tetragonal SrRu2As2 (I4/mmm, No. 139), [100] axis strained by -3%, remaining dimensions unchanged by SevenNet-0 (machine-learned potential) => strain-induced change in total energy 7.716 meV atom⁻¹, uniaxial stress (+ tensile, − compressive) -4.077 GPa
rhombohedral GaAlO3 (R3c, No. 161), biaxial ε∥ = -0.75%, (0001) plane by DFT-PBE => calculated E_gap 4.09 eV; vs lab value: GaAlO3 (alloy, R-3c): band gap = 6.45 eV (film, XPS energy-loss onset)
LiCaGaAs2 (P3m1), -1.2% biaxial strain in the (0001) plane by DFT-PBE => strain-induced change in total energy 2.122 meV atom⁻¹, direction-averaged in-plane stress σip (positive for tension) -1.330 GPa
body-centered cubic gold by revPBE => N(E) within ~0.2 eV of EF 0.298 states/eV per atom, average band velocity magnitude at EF 13.58 10⁵ m/s, single-crystal elastic constant C11 115.3 GPa, single-crystal elastic constant C12 124.4 GPa, single-crystal elastic constant C44 48.91 GPa
tetragonal LaYLu2O6 (P4/mmm, No. 123) by DFT-r2SCAN => me* 0.74 m_0
monoclinic Sb2Ga2P3As (Pm, No. 6) by DFT-PBEsol => average nearest-neighbor distance at the 4-coordinate Sb site 2.853 angstrom
germanium monosulfide (GeS), two-dimensional structure, uniaxial strain εxx = -0.75%, x ∥ shortest lattice vector by DFT-PBE (remark: without LO-TO splitting) => highest optical phonon frequency at Γ 335 cm-1
InP (R-3m) by DFT-r2SCAN => E_f -0.25 eV per atom; vs lab value: InP (F-43m): formation enthalpy = -88.7 kJ/mol (298 K)
GeSb2SeTe3, two-dimensional structure by RPBE (remark: doubtful) => electron affinity (EA) 4.54 eV
monoclinic InGaSb2 (Cm, No. 8), Cm-type order, 54% pairs of dissimilar atoms by r²SCAN+D3(BJ) (remark: doubtful: it includes the strain energy of another functional's geometry) => E − E(P3m1 ordering) -4.512 meV atom⁻¹
Si5CGe4 (R3m), +3% biaxial strain in the (0001) plane by r²SCAN+SOC => N(E) within ~0.2 eV of EF 0.061 states/eV per atom
Sc3InN4 (C2/m), C2/m order with 46% unlike pairs by DFT-PBEsol => E_f -1.73 eV per atom